[PET-MAD-S 1.6 (machine-learned potential)] zirconium dialuminide [Fd-3m] (remark: without LO-TO splitting): top zone-centre optical mode = 476 cm^-1
[PET-MAD-S 1.6+D3(BJ) (machine-learned potential)] 2H-SnS2 [P-3m1] (remark: without LO-TO splitting): top zone-centre optical mode = 354 cm^-1; vs lab value: highest zone-centre phonon = 339 cm⁻¹ (single crystal, room-temperature far-infrared reflectivity)
[SevenNet-0 (machine-learned potential)] Y2InGaO6 [P-6m2], on the lattice of Sc2InGaO6 (remark: without LO-TO splitting): top zone-centre optical mode = 719 cm^-1
[PET-MAD-S 1.6+D3(BJ) (machine-learned potential)] Sr2InSbN4 [C2/m] (remark: without LO-TO splitting): top zone-centre optical mode = 574 cm^-1